Computed values

Ti3C2As [P63/mmc] was studied in rev-vdW-DF2, where its calculated band gap equals 0.00 eV. Within HSE06, Ti4W5 [P-3m1] (+2% biaxial strain in the (10-10) plane, other dimensions held) is found to have a calculated band gap of 0.00 eV. Within r2SCAN+rVV10, Cu4Zn3 intermetallic [Immm] (under 5 GPa pressure) is found to have a density of states within about 0.2 eV of the Fermi level of 0.250 states/eV per atom. Within PBEsol, the calcium copper fluoride Ca2CuF8 [C2/m] (ε_biax = +2% in the (010) plane) is found to have a net moment of 0.09 μB/atom. the lanthanum tantalum niobium oxide La2TaNbO8 [C2] was studied in PBEsol (remark: doubtful), where its mean electron mass equals 2.31 m_e. Within PET-OMat-S (machine-learned potential), NbCo3 intermetallic [I4/mmm] is found to have a lowest optical phonon at the zone centre (negative if imaginary) of 164.9 cm⁻¹. Rh3Ga intermetallic [I4/mmm] was studied in LDA, where its density of states within about 0.2 eV of the Fermi level equals 0.844 states/eV per atom and its mean Fermi velocity equals 2.227 10⁵ m/s. HfVMo2N2 [Amm2] was studied in r2SCAN+SOC, where its density of states within about 0.2 eV of the Fermi level equals 0.652 states/eV per atom. Au5Ni2 intermetallic [I4/mmm] (under 2 GPa pressure) was studied in PBEsol (remark: doubtful), where its largest spin moment on one atom equals 0.410 μB. Within LDA, ordered Sn0.25Ge0.75O2 [C2/m] is found to have an energy of formation of -1.93 eV/atom. SnPbSeTe [P4/nmm] (ε_biax = -1.5% in the (001) plane) was studied in TASK (remark: doubtful), where its refractive index at 589 nm equals 4.062 and its extinction coefficient at 589 nm equals 3.068. nickel nitride [P6322] (uniaxial strain ∥ [1-100]: +1%) was studied in PBEsol, where its volume equals 9.5 Å³/atom. silica [P21/c] was studied in DSH, where its calculated band gap equals 10.88 eV. In experiments on SiO2 (phase not stated), the band gap is 9.0 eV (indirect). Within r2SCAN+D3(BJ), TaCl3Br [C2/m] is found to have a mean electron mass of 2.18 m_e. LaIrSi2 [Cmcm] was studied in PBEsol (remark: without LO-TO splitting), where its top optical phonon equals 390 cm-1. the samarium cobalt boride SmCo3B2 [P6/mmm] (under uniaxial strain of -3.6% in the [0001] direction, other dimensions fixed) was studied in PBEsol+SOC, where its density of states within about 0.2 eV of the Fermi level equals 1.749 states/eV per atom, its largest spin moment on one atom equals 5.213 μB and its largest orbital moment on one atom, in size equals 2.182 μB. Within r2SCAN, the rubidium lead bromide Rb2PbBr4 [C2/m] is found to have a density of 4.415 g/cm³, a mean distance to the nearest neighbour of 3.161 Å, a lattice constant a of 13.84 Å, a lattice constant b of 4.542 Å, a lattice constant c of 9.334 Å and a β of the conventional cell of 116.6 °. C18H10Cl2O2Se2 [P21/c] was studied in rVV10, where its shear modulus (Hill average) equals 7.08 GPa, its Young's modulus (Hill average) equals 18.35 GPa and its Poisson's ratio (Hill average) equals 0.295. Y3Cu4Al2 intermetallic [C2/m] was studied in PET-OMat-S (machine-learned potential) (remark: without LO-TO splitting), where its top optical phonon equals 304 cm-1. NiAgCu6 intermetallic [P2/m] (under 5 GPa pressure) was studied in HSE06, where its volume equals 12.1 Å³/atom. Within HSE06, Y2Pt4MgGa intermetallic [P-3m1] (remark: doubtful: it includes the strain energy of another functional's geometry) is found to have an energy of formation of -1.21 eV/atom. copper cadmium germanium sulfide [C2] was studied in HSE06, where its energy relative to the I-42m order equals 13.94 meV/atom. Within r2SCAN+D3(BJ), C8H32N4O16P4 [I-4] (under 4 GPa pressure) is found to have a lattice constant a of 9.956 Å, a lattice constant c of 9.733 Å, a density of 1.942 g/cm³, a mean distance to the nearest neighbour of 1.166 Å, a shortest distance from N to its first shell of neighbours of 1.030 Å and a longest distance from N to its first shell of neighbours of 1.040 Å. As measured, C8H32N4O16P4 (I-4) at ambient pressure has a = 10.746, c = 10.071 Å (diffraction structure refinement). Within PET-OMat-S (machine-learned potential), Ni3Au2Ga2 intermetallic [R-3m] is found to have a shear modulus (Hill average) of 23.47 GPa, a Young's modulus (Hill average) of 66.09 GPa, a Poisson's ratio (Hill average) of 0.408, a longitudinal speed of sound in a polycrystal of 3.589 km/s, a transverse speed of sound in a polycrystal of 1.415 km/s and an elastic Debye temperature of 196.4 K. CoNi2Pt3Al6 intermetallic [Pm] was studied in r2SCAN+rVV10 (remark: doubtful: it includes the strain energy of another functional's geometry), where its energy of formation equals -0.78 eV/atom. Within PBEsol, the cadmium mercury zinc telluride Cd3Hg2ZnTe6 [Cm] (ε_biax = +3% in the (001) plane) is found to have an energy relative to the unstrained cell of 12.40 meV/atom and a mean in-plane stress, positive in tension of 2.024 GPa. CsMg3ZnPAs2 [Pmm2] was studied in PBEsol, where its mean electron mass equals 0.28 m_e. Within r2SCAN, the zirconium cobalt germanide ZrCoGe2 [P4/nmm] is found to have a lattice constant a of 3.781 Å, a lattice constant c of 8.950 Å, a density of 7.669 g/cm³ and a mean distance to the nearest neighbour of 2.541 Å. Within r2SCAN, TaSn2 intermetallic [P6422] is found to have an energy of formation of 0.13 eV/atom. Within PET-OMat-S (machine-learned potential), the platinum thallium selenide PtTlSe [C2/m] is found to have a lowest optical phonon at the zone centre (negative if imaginary) of 46.99 cm⁻¹. Within r2SCAN+rVV10, the iron silicide Fe5Si [P-3m1] (ε_biax = -0.5% in the (0001) plane) is found to have a calculated band gap of 0.00 eV. Within LDA, YGeTaO6 [P312] is found to have a mean electron mass of 0.61 m_e.